r2SCAN run on TaRu [P4/mmm], uniaxial strain ε = -0.75% along [001] finished: cell volume per atom = 15.7 Å3/atom; vs experimental value: unstrained TaRu (P4/mmm): volume 15.79 Å³/atom (diffraction)